compound, space group, system, measured, theory, result
beta-ThSi2, -, -, volume 19.35 Å³/atom (diffraction), DFT-r2SCAN, cell volume per atom 20.4 Å³/atom
ordered WSe0.5S1.5, "P-6m2, hexagonal", temperature: 300, -, r2SCAN+D4, "lattice thermal conductivity along the most conductive direction at room temperature (dispersion-corrected r2SCAN) 147.3 W m⁻¹ K⁻¹; isotope-pure κ_ph at room temperature, averaged over directions (BTE, r2SCAN) 124.47 W m⁻¹ K⁻¹; four-phonon scattering rate of heat-carrying phonons normalized to their total rate at room temperature (Boltzmann equation, r2SCAN functional) 4.0 %; cutoff MFP giving half of the total lattice thermal conductivity at room temperature by the BTE with the r2SCAN meta-GGA 316.5 nm; BTE-calculated LTC along the a axis at room temperature using r2SCAN 147.34 W m⁻¹ K⁻¹; phonon thermal conductivity along b at room temperature from r²SCAN Boltzmann transport calculations 147.34 W m⁻¹ K⁻¹"
ordered RuSe0.5S1.5, "R-3, rhombohedral", -, -, DFT-HSE06, calculated band gap 1.40 eV
Ti3SnO, Cmcm, -, -, DFT-r2SCAN, B_0 146 GPa
Tc5Ge2As2, "C2/m, monoclinic", -, -, DFT-PBEsol, calculated density 9.27 g/cm^3; decomposition energy ΔE_d (compound minus competing phases) 45 meV atom⁻¹; total density of states (TDOS) at E_F 0.57 per eV per atom
TlCu3In6SiTe13, P1, (1-10) surface, -, r2SCAN+rVV10, surface energy γ 0.44 J/m^2
Ta2W3Ge2Si8, P4/nmm, -, -, r2SCAN+rVV10, total magnetic moment per atom 0.00 μB per atom
Pt2Sn3Sb, "Pn-3m, cubic", (111) facet, -, DFT-r2SCAN, WF 4.31 eV
Cs2HgSiTe4, "C2/c, monoclinic", -, -, r2SCAN+rVV10, calculated density 5.10 g/cm^3; decomposition energy ΔE_d (compound minus competing phases) -1 meV atom⁻¹; cohesive energy per atom 2.81 eV/atom
CaFeScO4, P21/m, -, -, r2SCAN+U, calculated density 4.33 g/cm^3; decomposition energy ΔE_d (compound minus competing phases) 13 meV atom⁻¹
PdRe2O8, C2221, -, -, rev-vdW-DF2, formation energy from the elements -1.39 eV/atom
LaTaO3(TeO3), "Pna21, orthorhombic", -, -, DFT-r2SCAN, calculated density 7.10 g/cm^3; cohesive energy per atom 6.17 eV/atom
ReAlGe, "P4/nmm, tetragonal", -, -, DFT-r2SCAN, calculated band gap 0.38 eV
RuOsIr4Zn2Ga4Ge4, Pnn2, -, -, DFT-HSE06, calculated band gap 0.33 eV
PbHfO3, "R3c, rhombohedral", -, -, DFT-r2SCAN, shear modulus 66 GPa; Young's modulus E 161 GPa
MoTc4Si3, C2/m, (010) surface, -, DFT-r2SCAN, WF 4.57 eV